Calculated properties

orthorhombic LiBiSCl₂ (Cmcm) by SevenNet-l3i5+D3(BJ) (machine-learned potential) -> bulk modulus 33 GPa
hexagonal tantalum diboride (TaB₂) (P6/mmm), in the VB₂ lattice by optB88-vdW -> lowest optical phonon at the zone centre (negative if imaginary) 516.5 cm⁻¹
trigonal In₃BP₃Sb (P3m1) by DFT-PBE (remark: doubtful: it includes the strain energy of another functional's geometry) -> formation energy 0.20 eV per atom
rhombohedral ScAl₃O₆ (R3), uniaxially strained by +2.4% along [0001] by MACE-MPA-0 (machine-learned potential) -> volume 9.6 Å³ per atom
trigonal MoSiC₂ (P3m1), +3% biaxial strain parallel to (10-10), zero out-of-plane strain by DFT-PBEsol -> lowest optical phonon at the zone centre (negative if imaginary) 158.8 cm⁻¹
manganese dibromide (MnBr₂), 2D sheet, in the MnCl₂ lattice by DFT-HSE06 -> calculated band gap 3.79 eV
monoclinic MgZn₅O₆ (Cm) by SevenNet-l3i5 (machine-learned potential) -> formation energy -1.64 eV per atom
orthorhombic TaNbO₅ (Pmc2₁), uniaxially strained by -1.5% along [010] by DFT-PBE -> energy relative to the unstrained cell 0.501 meV/atom, uniaxial stress, positive in tension -0.390 GPa
trigonal Hf₂N₂S (P-3m1) by DFT-r2SCAN -> lattice constant a 3.569 Å, lattice constant c 6.400 Å, density 9.809 g/cm³, mean distance to the nearest neighbour 2.246 Å
monoclinic Y₂Sc₂InN₅ (Cm) by DFT-PBEsol -> lattice constant a 10.40 Å, lattice constant b 4.685 Å, lattice constant c 7.374 Å, density 5.887 g/cm³, mean distance to the nearest neighbour 2.266 Å, β of the conventional cell 134.7 °
monoclinic InCu₇O₄ (C2/m) by MACE-MPA-0 (machine-learned potential) -> bulk modulus 66 GPa
tetragonal K₃TaO₈ (I-42m) by HSE06@PBE -> calculated smallest direct gap 5.676 eV
cubic metallic rhodium (Rh) (Fm-3m), under an applied pressure of 10 GPa by MEAM (force field) -> volume 13.3 Å³ per atom; vs lab value: Rh (Fm-3m) at ambient pressure: volume 13.75 Å³/atom (diffraction)
trigonal In₂BP₂As (P3m1) by DFT-r2SCAN -> elastic constant C33 187.2 GPa, elastic constant C44 31.16 GPa, Poisson's ratio (Hill average) 0.374, Vickers hardness (empirical estimate) 3.042 GPa
FeCo2Pd (P4mm), +2.4% biaxial strain in the (110) plane by PET-OMat-S (machine-learned potential) -> volume 12.5 Å³ per atom
GaAlN2 (Pmn21), -3% biaxial strain in the (100) plane by DFT-PBEsol -> volume 10.5 Å³ per atom
CuAu-I ordered In₀.₅Ga₀.₅As, (001) in-plane biaxial strain of -0.8% by DFT (LDA) (remark: without LO-TO splitting) -> highest zone-center phonon 249 cm⁻¹
Mg4SnGeSi2O12 (P1), -1% biaxial strain in the (100) plane by DFT-PBEsol -> energy relative to the unstrained cell 1.142 meV/atom, mean in-plane stress, positive in tension -1.102 GPa
hexagonal Pd₆Ge₂Si (P-6), (0001) in-plane biaxial strain of -3.6% by DFT-r2SCAN -> strain normal to the (0001) plane 5.887 %
BaSrHf2O6 (P4/mmm), -1% biaxial strain in the (001) plane by DFT-PBE (remark: doubtful) -> hole mass (harmonic mean over directions) 1.260 m_e, energy relative to the unstrained cell 3.667 meV/atom
perovskite barium zirconium sulfide, +3% biaxial strain parallel to (010), zero out-of-plane strain by DFT-PBEsol -> mean distance to the nearest neighbour 2.691 Å, shortest distance from Ba to its first shell of neighbours 3.219 Å, longest distance from Ba to its first shell of neighbours 3.489 Å
tetragonal dimanganese arsenide (Mn₂As) (P4/nmm), moments aligned ferromagnetically by DFT (LDA) (remark: doubtful: it includes the strain energy of another functional's geometry) -> formation energy -0.15 eV per atom
Ga8N5P3 (P3m1), -1.5% biaxial strain in the (0001) plane by DFT-PBE -> volume 14.5 Å³ per atom
tetragonal HfTiAg (I4mm), (100) in-plane biaxial strain of -1% by DFT (LDA) -> density of states within about 0.2 eV of the Fermi level 0.505 states/eV per atom, mean Fermi velocity 4.041 10⁵ m/s